Calculated properties

Experiment gives Sr3MgSi2O8 (P21/c) a volume of 12.78 Å³/atom (diffraction). According to r2SCAN, Sr3MgSi2O8 (space group P-3m1, trigonal) has a cell volume per atom of 12.7 A^3/atom.
According to HSE06, Ba2ScNbS6 (space group R-3m) has a theoretical minimum direct energy gap of 0.61 eV, a theoretical band-gap energy (incl. SOC) of 0.61 eV and a theoretical smallest same-k valence-to-conduction gap with SOC of 0.61 eV.
According to r2SCAN, LaZn2Ga2 (space group P4/nmm) has an average Bader volume of La of 22.9 Å³, an average Bader volume of Zn of 17.3 Å³ and an average Bader volume of Ga of 19.9 Å³.
According to r2SCAN+rVV10, (HCl)2(SeCl4) (space group C2/c, monoclinic) has a ΔE(VB1–VB2) of 0.18 eV.
According to r2SCAN, CaBiO(PO4) (space group P-1) has a density of states effective mass for electrons of 2.7 m_e, a 300 K effective density of conduction-band states NC of 1.1e+20 per cm³, an energy distance from the lowest conduction band to the next of 0.85 eV, a hole effective mass mh* of 1.9 m_e, a m*_DOS,h of 2.2 m_e and a 300 K effective density of valence-band states NV of 8.2e+19 per cm³.
At the r2SCAN+rVV10 level, NH4CuPO4·H2O (space group Pmn21) shows a Js of 0.10 T.
According to r2SCAN+rVV10, YInS2 (space group R3m, rhombohedral) has an effective mass of electrons in the (001) plane of 0.56 m_e and an electron effective mass me* along the c direction of 0.64 m_e.
According to r2SCAN, Sr2La3PaN6 (space group C2/m) has a ratio of bulk modulus to shear modulus of 1.90, a speed of sound (longitudinal) of 5.23 km/s, a transverse speed of sound of 2.91 km/s, an average speed of sound of 3.24 km/s, a Debye temperature θD of 367 K and a κL,min of 0.89 W/(m K).